DFT results

When Al substituting for In in InGa2N3 (space group Cmc21) (1 in 4) is calculated with revPBE+D3(BJ) (remark: doubtful: it includes the strain energy of another functional's geometry), the energy of substitution is -2.80 eV. We ran SevenNet-0+D3(BJ) (machine-learned potential) on TiGeO4 (space group Cmmm) and found that its ΔEf is -2.43 eV/atom. We ran LAK on the wurtzite boron phosphide(11-20) surface (14.4 Å film) and found that its ionization potential is 5.49 eV. When the PbSi5(110) surface (space group C2/m) (3.9 Å film) is calculated with DFT (PBEsol), the WF is 4.46 eV. When KTlCl2 (space group P-3m1) is calculated with DFT-LDA, the calculated bandgap energy is 3.36 eV. When LaSc2S3 (space group Immm) is calculated with SCAN (remark: doubtful: it includes the strain energy of another functional's geometry), the LaS–ScS mixing energy (Fm-3m endmembers as reference) is 83.38 meV atom⁻¹. We ran DFT (PBE) on the In2AlPSb2(11-20) surface (space group P3m1) (8.7 Å film) and found that its ionization potential is 4.84 eV. When a two-dimensional (2D) nanosheet of SnGeSeTe (space group Pm) (2 layers) is calculated with rev-vdW-DF2, the nearest-neighbor distance averaged over all atoms is 2.738 Å, the vertical height h between the lowest and highest atoms is 20.29 Å and the mean interlayer distance is 11.54 Å. When the FeSi-type AuBe(001) surface (9.3 Å film) is calculated with DFT (PBEsol), the nearest-neighbor distance averaged over all atoms is 2.390 Å, the distance between the top and bottom atomic planes of the slab is 7.676 Å and the separation of the closest pair of atoms is 2.331 Å. When S_I in a sheet of LuTlPI (25% S) is calculated with DFT (PBEsol), the calculated largest spacing between adjacent energy levels near the Fermi level is 1.845 eV and the calculated highest occupied to lowest unoccupied eigenvalue gap is 0.000 eV. We ran DFT (PBEsol) on GaIn3Sb4 (space group Pmm2) and found that its lattice constant a is 4.532 Å, its b is 9.093 Å, its cell parameter along the c axis is 6.419 Å, its mass density is 5.657 g/cm^3, its nearest-neighbor distance averaged over all atoms is 2.739 Å and its mean bond length at the Sb site for 4-fold coordination is 2.781 Å. We ran DFT (PBE) on a two-dimensional (2D) nanosheet of 1T-hafnium diselenide (space group P-3m1) (4 layers) and found that its EA is 5.08 eV. When chernovite-(Y) (yttrium arsenate) is calculated with r2SCAN meta-GGA, the cell volume per atom is 13.2 A^3/atom. In the lab, YAsO4 (I41/amd) shows a volume of 12.40 Å³/atom (diffraction). We ran HSE06@PBE on the SrCaZn4P4(010) surface (space group C2/m) (8.0 Å film) and found that its calculated minimum vertical band gap is 2.039 eV. When the InGaPSb(11-20) surface (space group R3m) (4.2 Å film) is calculated with PBE+D3(BJ), the ionization potential is 5.19 eV. We ran r2SCAN meta-GGA on a neutral Sb-on-Bi antisite in kyawthuite (BiSbO4) (space group C2/c) (36-atom cell, from the pure elements) and found that its E_f is -0.08 eV. When neutral V_Na (site 2 of 4) in Na6AuCuO4 (space group Cmmm) (48-atom cell, from the pure elements) is calculated with DFT (PBE), the E_f is 2.40 eV. When the MoNi(101) surface (space group P4/mmm) (12.8 Å film) is calculated with DFT (PBE), the density of states within about 0.2 eV of the Fermi energy is 1.004 states/eV per atom. When neutral B_P (site 2 of 4) in AlGaB2P4 (space group P3m1) (32-atom cell) is calculated with DFT (PBEsol), the maximum host-atom displacement Δr_max is 0.238 Å. When the silicon carbide(10-10) surface (space group P6_3/mmc) (9.9 Å film) is calculated with DFT (PBE), the WF is 5.97 eV. In experiments on SiC (hexagonal, P63mc), the work function is 4.4 eV (300 K). We ran r2SCAN meta-GGA on the wurtzite zinc(II) oxide(10-10) surface (space group P6_3mc) (11.4 Å film) and found that its surface energy σ is 1.12 J/m^2. When PtAgCu3 (space group R3m) is calculated with EAM (force field), the elastic stiffness constant C44 is 32.18 GPa, the polycrystalline Poisson's ratio ν (Hill average) is 0.379, the polycrystalline longitudinal sound velocity is 3.968 km s⁻¹, the polycrystalline shear wave velocity is 1.754 km s⁻¹ and the Debye temperature from elastic wave velocities is 247.4 K. We ran DFT (PBE) on Al_Si (next to 6 Co, 1 Ru and 6 Si) in RuCo3Si4 (space group R3) (6.25% Al) and found that its net spin magnetisation per cell is 4.9 μB and its maximum spin magnetic moment on a single atom is 0.412 μB. We ran r2SCAN meta-GGA on Ge_P (site 1 of 4) in PtSn3P2 (space group P1) (8.33% Ge) and found that its lattice constant a is 5.432 Å, its b is 6.088 Å, its cell parameter along the c axis is 8.901 Å, its ⟨dNN⟩ (dopant site, 4-fold coordination) is 2.591 Å and its relative change in volume per atom is 0.517 %.